crystal, space group, theory, volume [Å³/atom], measured
Au4Al, Cmmm, PET-OMat-S (machine-learned potential), 18.5, Au4Al (P213): volume 16.59 Å³/atom (diffraction)